{"compound": "CoPdAu", "space_group": "P4/nmm, no. 129", "method": "HSE06", "calculated E_gap [eV]": 0.00}
{"compound": "GeP₇", "space_group": "P2₁/c, no. 14", "method": "HSE06", "calculated E_gap [eV]": 1.12}
{"compound": "BaCu8Mg2V6O26", "space_group": "Pm", "method": "r2SCAN+U", "calculated E_gap [eV]": 1.61}
{"compound": "KLi3Np2S6", "space_group": "C2/m", "method": "HSE06", "calculated E_gap [eV]": 2.10}
{"compound": "BaPbBr₄", "space_group": "P4/mmm, no. 123", "method": "r2SCAN+rVV10", "calculated E_gap [eV]": 2.97}
{"compound": "BaIBr", "space_group": "Pnma, no. 62", "method": "HSE06", "calculated E_gap [eV]": 4.44, "lab value": "optical gap = 5.3 eV (78 K)"}
{"compound": "Tl₂AgAuTe₂", "space_group": "P6̄m2, no. 187", "method": "HSE06", "calculated E_gap [eV]": 0.00}
{"compound": "YBO₃", "space_group": "P1̄, no. 2", "method": "r2SCAN", "calculated E_gap [eV]": 6.00}
{"compound": "Pt2TaGa", "space_group": "P4/mmm", "method": "r2SCAN", "calculated E_gap [eV]": 0.00}
{"compound": "Rb₂NaZnAs₂", "space_group": "Ibam, no. 72", "method": "r2SCAN+rVV10", "calculated E_gap [eV]": 0.00}
{"compound": "BaYCr₂O₈", "space_group": "C2, no. 5", "method": "HSE06", "calculated E_gap [eV]": 1.75}
{"compound": "ScHf2Rh2", "space_group": "Cmcm", "method": "r2SCAN", "calculated E_gap [eV]": 0.00}
{"compound": "Mg₅Au₆Ge", "space_group": "Cmmm, no. 65", "method": "HSE06", "calculated E_gap [eV]": 0.00}
{"compound": "MnHClF₂", "space_group": "P2₁/m, no. 11", "method": "HSE06", "calculated E_gap [eV]": 5.76}
{"compound": "NbIr", "space_group": "P2₁/m, no. 11", "method": "r2SCAN", "calculated E_gap [eV]": 0.00, "lab value": "NbIr (phase not stated): band gap = 0 eV (a metal, no gap)"}
{"compound": "C₁₈H₁₆S₂", "space_group": "P1̄, no. 2", "method": "HSE06", "calculated E_gap [eV]": 2.41}
{"compound": "Rb₂HfW₃O₁₂", "space_group": "R3̄m, no. 166", "method": "HSE06", "calculated E_gap [eV]": 3.97}
{"compound": "Ti6Si2S", "space_group": "P-62m", "method": "r2SCAN", "calculated E_gap [eV]": 0.00}
{"compound": "GdCrCl₆", "space_group": "C2, no. 5", "method": "HSE06", "calculated E_gap [eV]": 4.02}
{"compound": "C8H10CuN6S2", "space_group": "P-1", "method": "HSE06", "calculated E_gap [eV]": 3.38}
{"compound": "CeNiSn", "space_group": "Pnma", "method": "HSE06", "calculated E_gap [eV]": 0.00}
{"compound": "La₃IrO₇", "space_group": "Cmcm, no. 63", "method": "HSE06", "calculated E_gap [eV]": 1.38}
{"compound": "Ni₂S", "space_group": "C2/c, no. 15", "method": "HSE06", "calculated E_gap [eV]": 0.00}
{"compound": "C13H10AgF3N4O3S", "space_group": "P-1", "method": "HSE06", "calculated E_gap [eV]": 2.69}
{"compound": "SrY₂Ni₄Ga₂", "space_group": "C2/m, no. 12", "method": "r2SCAN", "calculated E_gap [eV]": 0.00}
{"compound": "Y3CuAl3Ge2", "space_group": "P-62m", "method": "r2SCAN", "calculated E_gap [eV]": 0.00}
{"compound": "SnAs₂Po₄", "space_group": "R3̄m, no. 166", "method": "HSE06", "calculated E_gap [eV]": 0.00}
{"compound": "Ti₅Co₄Ag", "space_group": "P4/mmm, no. 123", "method": "r2SCAN", "calculated E_gap [eV]": 0.00}
{"compound": "LiUSn₂S₅", "space_group": "Cmc2₁, no. 36", "method": "HSE06", "calculated E_gap [eV]": 0.83}
{"compound": "Sr2NdSbO6", "space_group": "P21/c", "method": "GW (G0W0@r2SCAN)", "remark": "4f levels left out", "calculated E_gap [eV]": 6.21}
{"compound": "RbKNbBr₆", "space_group": "P3̄1c, no. 163", "method": "HSE06", "calculated E_gap [eV]": 1.50}
{"compound": "Ni5CoS8", "space_group": "F-43m", "method": "HSE06", "calculated E_gap [eV]": 0.00}